{"compound": "SrSb2B2O7", "space_group": "R32", "method": "the RPA on formation and cohesion (on r2SCAN's orbitals)", "RPA formation energy [eV/atom]": -2.28, "cohesive energy in the random-phase approximation [eV/atom]": 5.23}
{"compound": "Ti2Ni4P3", "space_group": "Pm", "method": "r2SCAN+rVV10", "density [g/cc]": 6.58, "formation energy with respect to competing phases [meV per atom]": 8, "E_coh [eV/atom]": 5.40, "DOS at EF [per eV per atom]": 0.51}
{"compound": "pyrite-type iron diselenide", "method": "DFT-r2SCAN", "formation energy with respect to competing phases [meV per atom]": 52}
{"compound": "CoRhGe", "space_group": "Pnma", "method": "DFT-PBEsol", "density [g/cc]": 10.38, "formation energy with respect to competing phases [meV per atom]": 84, "DOS at EF [per eV per atom]": 0.78}
{"compound": "InNb6Te3Se5", "space_group": "P-6", "method": "PBEsol+DMFT at 600 K with a fixed double counting, paramagnetic", "gap in the paramagnetic DMFT spectral function [eV]": 0.0, "DMFT mass enhancement": 1.10, "γ_DMFT per f.u. [mJ/(mol K²)]": 14.4, "largest DMFT instantaneous on-site magnetic moment (z component) [μ_B]": 1.69, "maximum single-axis long-lived local moment of the paramagnetic phase from DMFT [μ_B]": 0.10}
{"compound": "PbGeTe2", "space_group": "R3m", "system": "no spin", "method": "r2SCAN+rVV10", "incompressibility [GPa]": 35}
{"compound": "Cu3HgS8", "space_group": "C2/m", "system": "(111) surface", "method": "r2SCAN+rVV10", "specific surface energy [J m⁻²]": 0.52}
{"compound": "Na4MgWO6", "space_group": "C2/m", "system": "(131) surface", "method": "r2SCAN+rVV10", "specific surface energy [J m⁻²]": 0.85}
{"compound": "Na2Sn3S4", "space_group": "R-3m", "method": "r2SCAN+rVV10", "G-modulus [GPa]": 20, "Young's modulus E [GPa]": 53}
{"compound": "Mg2Sb2O7", "space_group": "P-1", "method": "DFT-r2SCAN", "incompressibility [GPa]": 148}
{"compound": "FeCrMoO6", "space_group": "P21/c", "method": "r2SCAN+U", "net magnetic moment μ [μB/atom]": 0.00}
{"compound": "Ni2OsO4", "space_group": "I4_1/amd", "method": "r2SCAN+U", "V/N [Å³ per atom]": 10.3}
{"compound": "Fe4Ge3", "space_group": "C2/m", "method": "DFT-r2SCAN", "remark": "the magnetic order is undecided", "net magnetic moment μ [μB/atom]": 0.03}
{"compound": "tetragonal titanium dodecaberyllide", "method": "the RPA on formation and cohesion (on r2SCAN's orbitals)", "cohesive energy in the random-phase approximation [eV/atom]": 3.44}
{"compound": "CaV2TcO8", "space_group": "C2/m", "system": "start: r²SCAN", "method": "spin-polarised G0W0@r2SCAN", "G0W0 quasiparticle energy of the lowest unoccupied d level measured from EC (r2SCAN start) [eV]": 0.00}
{"compound": "face-centered cubic iridium", "method": "DFT-r2SCAN", "G-modulus [GPa]": 239, "Young's modulus E [GPa]": 593, "measured": "shear modulus = 214 GPa, Young's modulus = 530 GPa (fcc, approximate)"}
{"compound": "hexagonal iron monogermanide", "system": "(20-21) surface", "method": "DFT-r2SCAN", "specific surface energy [J m⁻²]": 1.38}
{"compound": "Mn5GeB2", "space_group": "I4/mcm", "method": "DFT-r2SCAN", "V/N [Å³ per atom]": 10.7}
{"compound": "Zn2SnGeP4", "space_group": "I-4", "system": "(101) surface", "method": "DFT-r2SCAN", "specific surface energy [J m⁻²]": 0.85}
{"compound": "CsRb2Ag3Bi2", "space_group": "R-3m", "method": "DFT-HSE06", "calculated direct gap Eg^dir [eV]": 1.76, "calculated energy gap including spin-orbit interaction [eV]": 1.33}
{"compound": "BiPaS4", "space_group": "Pmc2_1", "system": "(010) surface", "method": "r2SCAN+rVV10", "specific surface energy [J m⁻²]": 0.39}
{"compound": "Mg4HgO5", "space_group": "C2/m", "method": "r2SCAN+rVV10", "E_f [eV/atom]": -2.49}
{"compound": "MnFeAl2", "space_group": "P4/mmm", "system": "ISPIN = 1", "method": "DFT-r2SCAN", "E_f [eV/atom]": 0.05}
{"compound": "tetrairon mononitride", "space_group": "Cmce", "method": "DFT-PBEsol", "G-modulus [GPa]": 75, "Young's modulus E [GPa]": 200, "measured": "Fe4N (Pm-3m): Young's modulus = 159 GPa (powder, nanoindentation)"}